DFT results

MoB (molybdenum monoboride) [I4$_1$/amd] by PBE (remark: doubtful: the average over energy may be far from the value at the Fermi level itself, and can even change the other way) → density of states within about 0.2 eV of the Fermi level 0.318 states/eV per atom
rutile-type silicon dioxide by PBE → calculated band gap 4.86 eV; vs lab value: optical gap = 8.75 eV (single crystal, 290 K, optical absorption threshold)